Computed values

Task: estimate the PBEsol result for ScSbO4 in I41/amd, #141.
Answer: electron band mass 0.36 m_e

Q: What does PBE+D3(BJ) give for defect chalcopyrite CdGa2Se4?
A: The electron band mass is 0.14 m_e.
In the lab, it shows an electron mass of 0.14 m_e (single crystal, 13 K, analysis of measured exciton spectra).

Task: estimate the PBEsol result for a 2D slab of Bi4Sb2Te9.
Answer: electron band mass 0.09 m_e

Q: What does PBEsol give for AlN (+1% (10-10) biaxial strain, out-of-plane dimension fixed)?
A: The electron band mass is 0.28 m_e.